Benchmark for Heusler VCo2Sn

Lattice constant a: measured: 5.98 Å | calculated: PBEsol 5.935 Å; PBE 6.018 Å
Volume: measured: 13.46 Å³/atom (diffraction); 13.37 Å³/atom (diffraction) | calculated: r2SCAN 13.33 Å³/atom; SevenNet-0 (machine-learned potential) 13.67 Å³/atom; PBE 13.62 Å³/atom; HSE06 13.48 Å³/atom; PW91 13.65 Å³/atom; MACE-MPA-0 (machine-learned potential) 13.44 Å³/atom; PET-OMat-S (machine-learned potential) 13.61 Å³/atom; PBEsol 13.07 Å³/atom
Net moment: measured: 0.302 μB (saturation moment per atom, L2_1 Heusler) | calculated: WC 0.735 μB/atom; PBEsol 0.736 μB/atom; r²SCAN+rVV10 0.75 μB/atom; LDA 0.63 μB/atom; RPBE 0.75 μB/atom; r2SCAN 0.75 μB/atom; rSCAN 0.75 μB/atom; LDA (VWN) 0.641 μB/atom; SCAN 0.75 μB/atom; HSE06 0.751 μB/atom; PBE 0.75 μB/atom; AM05 0.737 μB/atom; revPBE 0.74 μB/atom; PW91 0.741 μB/atom